Calculations on Ga₄InAlN₆ (space group Cm, #8) with DFT-LDA yield an average electron effective mass of 0.17 m₀.

Calculations on Mn₃Pt₂CoFe₂ (space group C2/m, #12) with RPBE yield an electronic DOS in a window of about ±0.4 eV centered on the Fermi energy of 1.122 states/eV per atom, a spin polarization near EF of -28.77 % and a maximum site-projected spin moment of 3.362 Bohr magnetons.

With MACE-MPA-0 (machine-learned potential), we obtain for a (001) slab of monoclinic HfO₂ (space group P2₁/c, #14) (film thickness 7.9 Å) a surface energy γ of 1.11 J/m^2.

Calculations on the (001) surface of MoCo2B4 (space group Immm) (12.4 Å film) with PET-MAD-S 1.6 (machine-learned potential) yield a surface energy γ of 2.44 J/m^2.

With MACE-MPA-0 (machine-learned potential), we obtain for Nb₂Mn₂O₇ (space group C2/m, #12) (remark: not the ground state) a bulk modulus K of 85 GPa.

With DFT-LDA, we obtain for a neutral native Cl interstitial (Clᵢ) in Mg₃FCl₅ (space group P3m1, #156) (36-atom supercell) a calculated largest Eg near the Fermi energy of 3.481 eV and a calculated gap between the highest occupied and lowest unoccupied levels of 0.586 eV.

Calculations on the (100) surface of GeSiO4 (space group Pmn21) (7.0 Å film) with revPBE+D3(BJ) yield an ionisation energy of 6.83 eV.

With GGA-PBEsol, we obtain for MoB₄ (space group Immm, #71) an a-axis lattice constant of 2.939 Å, a lattice constant b of 4.950 Å, a c of 5.755 Å, a volumetric mass density of 5.522 g/cm^3, an average distance from each atom to its closest neighbor of 1.859 Å and a shortest interatomic contact of 1.774 Å. In the lab, MoB4 (hexagonal) shows a density of 6.18 g/cm³ (theoretical density).

With DFT-LDA, we obtain for rutile MnO₂ an electronic DOS in a window of about ±0.4 eV centered on the Fermi energy of 0.364 states/eV per atom and a maximum site-projected spin moment of 2.055 Bohr magnetons. Experimentally, MnO2 (P42/mnm) has an ordered moment of 2.34 μB (rutile, for Mn, neutron scattering).

With DFT-LDA, we obtain for a neutral Ir vacancy defect (Va_Ir) in L10 IrV (Ir-rich chemical potentials, 32 atoms per supercell, biaxial ε∥ = +0.75% in (001)) (remark: doubtful: it includes the strain energy of another functional's geometry) a formation enthalpy of 3.84 eV.

With SevenNet-0 (machine-learned potential), we obtain for a neutral Ta vacancy defect (VTa) in TaTi₂N₃ (space group P3̄m1, #164) (48-atom supercell, referenced to the pure elements) a formation enthalpy of 0.97 eV.

Calculations on a (010) slab of GaIn₂Sb₂As (space group Cm, #8) (film thickness 9.0 Å) with GGA-PBEsol (remark: doubtful: it includes the strain energy of another functional's geometry) yield a surface energy γ of 0.51 J/m^2.